DFT results

When a sheet of hafnium niobium selenide HfNbSe$_4$ is calculated with GGA-PBEsol, the vacuum work function is 5.1 eV.
When SrPbO3 [Cmcm] is calculated with MACE-MPA-0 (machine-learned potential), the formation energy per atom is -1.9 eV atom⁻¹. Measurements on SrPbO3 (Pnma) find a formation enthalpy of -949.4 kJ/mol, or -1.968 eV/atom (powder, 298.15 K, isoperibol solution calorimetry in 6M HCl).
We ran GGA-PBEsol on a neutral Sc-on-Sb antisite defect (Sc$_{\mathrm{Sb}}$) in half-Heusler PtScSb (relative to the pure elements, supercell of 24 atoms) and found that its ΔE$_f$ is 1.8 eV.
We ran r2SCAN+rVV10 on RhCoNi$_3$ intermetallic [Imm2, #44] (remark: doubtful: it includes the strain energy of another functional's geometry) and found that its ΔE$_{mix}$ vs. Immm RhCo$_4$ and Immm RhNi$_4$ is -8.250 meV/atom.
When the (010) surface plane of GaCuSeTe [Cc, #9] (12.5-Å-thick slab) is calculated with RPBE, the electron affinity (EA) is 3.7 eV.
When AlAgSeTe [C2, #5] is calculated with DFT-LDA, the calculated E$_g$ is 0.9 eV.
We ran RPBE+D3 on the (11-20) surface plane of wurtzite aluminum arsenide [P6$_3$mc, #186] (4.0-Å-thick slab) (remark: doubtful: it includes the strain energy of another functional's geometry) and found that its γ$_{surf}$ is 0.7 J/m^2.
When a neutral Cd-on-Pd antisite defect (Cd$_{\mathrm{Pd}}$) in La$_2$Pd$_2$Cd intermetallic [P4/mbm, #127] (30 atoms/cell) is calculated with GGA-PBEsol, the mean outward displacement of first-shell atoms from the defect site is 0.082 Å and the maximum atomic displacement in the host lattice is 0.155 Å.
We ran GGA-PBE on the (11-20) surface plane of NaGeN [P6$_3$mc, #186] (9.3-Å-thick slab) and found that its valence band maximum below the vacuum level is 3.1 eV.
When Lu incorporated on the Sr sublattice (Lu$_{\mathrm{Sr}}$) in strontium copper oxide SrCu$_2$O$_3$ [Pmmn, #59] (on 1 of 8 sublattice sites) is calculated with r²SCAN, the D(E) averaged from about 0.4 eV below to about 0.4 eV above E$_F$ is 0.308 states/eV per atom.
When a neutral Ta vacancy defect (Vac$_{\mathrm{Ta}}$) (site 2 of 4) in tantalum niobium nitride Ta$_5$NbN$_6$ [P-6, #174] (36 atoms/cell) is calculated with GGA-PBEsol, the D(E) averaged from about 0.4 eV below to about 0.4 eV above E$_F$ is 0.199 states/eV per atom.
We ran GGA-PBE on platinum(II) sulfide [P4$_2$/mmc, #131] and found that its lattice parameter along the a axis is 3.530 Å, its unit-cell parameter c is 6.108 Å, its volumetric mass density is 9.913 g/cm³, its average nearest-neighbor distance is 2.334 Å and its minimum interatomic distance is 2.334 Å. As measured, PtS (P42/mmc) has a = 3.47, c = 6.11 Å (X-ray powder diffraction) and a density of 10.254 g/cm³ (cooperite, X-ray).